GGA-PBE predicts that a neutral Al vacancy (next to 8 Al and 4 Ni) in NiAl3 (space group Cmmm) (48-atom cell) has a D(E) averaged from about 0.4 eV below to about 0.4 eV above E_F of 0.404 states/eV per atom.

Measurements on BaTe (Fm-3m) find a volume of 42.62 Å³/atom (diffraction). MACE-MPA-0 (machine-learned potential) gives rock-salt barium telluride a cell volume per atom of 44 A^3/atom.

optB86b-vdW gives Ta6Fe7 (space group R-3m) a D(E) averaged from about 0.4 eV below to about 0.4 eV above E_F of 1.105 states/eV per atom, a spin polarisation near the Fermi level of -8.44 % and a largest local spin magnetic moment μ_spin of 1.252 μ_B.

GGA-PBE gives the (001) facet of ordered In0.5Ga0.5Bi (space group P42/nmc) (9.9 Å film) an avg. NN distance r_NN of 3.016 Å, a z_max − z_min of the slab's atomic positions of 8.487 Å and a shortest interatomic distance of 2.992 Å.

revPBE+D3 gives the (11-20) facet of cesium hexafluoroantimonate (CsSbF6) (space group R-3) (4.1 Å film) an EA of 4.2 eV.

LDA predicts that In substituting for W (site 1 of 4) in W4SSe7 (space group P3m1) (1 in 12) has a calculated E_LUMO − E_HOMO of 0.000 eV.

r2SCAN+D3(BJ) gives ordered MoS1.5Se0.5 (space group Pm) a cell volume per atom of 18 A^3/atom.

r²SCAN gives a two-dimensional crystal of HfTaSe4 a calculated band gap E_g of 0.0 eV.